Computed values

LaInO3 (P63/mmc) / DFT-r2SCAN / mean atomic volume 15.7 Å^3/atom; vs measured: LaInO3 (Pnma): volume 13.97 Å³/atom (295 K, diffraction)
Cu3BiTe4 (I4/mmm) / PET-OMat-S (machine-learned potential) / mean atomic volume 24.6 Å^3/atom
Ne (Pm-3n) / rVV10 (remark: doubtful: two programs disagree under rVV10) / mean atomic volume 19.0 Å^3/atom
ordered Mg0.2Zn0.8Se0.6Te0.4 (R3m, #160) / DFT-PBEsol / mean atomic volume 25.4 Å^3/atom